Calculated properties

C₁₄H₁₄Br₂N₂OZn in P1̄, No. 2
functional: HSE06+D3
volume: 11.5 Å³/atom

ZnSn₂SSe₂ in Cmc2₁, No. 36
functional: PET-MAD-S 1.6 (machine-learned potential)
volume: 28.3 Å³/atom

TaRb₃Se₃Te in Cmc2₁, No. 36
functional: PET-OMat-S (machine-learned potential)
volume: 39.9 Å³/atom

ThCs₂Cl₆ in Fm3̄m, No. 225
functional: PET-OMat-S+D3(BJ) (machine-learned potential)
volume: 34.6 Å³/atom
observed: ThCs2Cl6 (P-3m1): volume 33.68 Å³/atom (diffraction)

SnCdCu₂Te₄ in Aem2, No. 39
functional: LDA
volume: 29.2 Å³/atom

C₄Cl₄S₃ in P1̄, No. 2
functional: HSE06+D3
volume: 22.6 Å³/atom
observed: volume 21.18 Å³/atom (180 K, diffraction)

IrCuAg₂Co₂ in C2/m, No. 12
functional: PET-OMat-S (machine-learned potential)
volume: 14.2 Å³/atom

MoCuO4 in Cmmm
functional: MACE-MPA-0 (machine-learned potential)
volume: 11.9 Å³/atom
observed: MoCuO4 (P-1): volume 11.13 Å³/atom (diffraction)

InRhFeHf in P4̄2m, No. 111
functional: r2SCAN
volume: 15.7 Å³/atom

Ag₃NiCo₂ in P3m1, No. 156, biaxially strained by +1% in the (0001) plane
functional: MACE-MPA-0 (machine-learned potential)
volume: 14.9 Å³/atom

Ag₃Au₂ in P2/m, No. 10
functional: r2SCAN
volume: 17.4 Å³/atom

Pb₂MgSeTe₂ in Immm, No. 71
functional: r2SCAN
volume: 30.6 Å³/atom

VCoGe in Pnma, -1.6% biaxial strain in the (001) plane
functional: r2SCAN
volume: 12.4 Å³/atom

carbon dioxide (CO₂) in Pa3̄, No. 205, +3% axial strain in the [110] direction
functional: r²SCAN+D3(BJ)
volume: 13.7 Å³/atom
observed: unstrained CO2 (Pa-3): volume 14.82 Å³/atom (150 K, diffraction)

C₁₈H₁₀Cl₂O₂S₂ in P1̄, No. 2, under 1 GPa pressure
functional: r²SCAN+D4
volume: 10.4 Å³/atom
observed: C18H10Cl2O2S2 (P-1) at ambient pressure: volume 11.20 Å³/atom (130 K, diffraction)

Co₂NiGe₂ in P4/mbm, No. 127, under 20 GPa pressure
functional: PBEsol
volume: 10.9 Å³/atom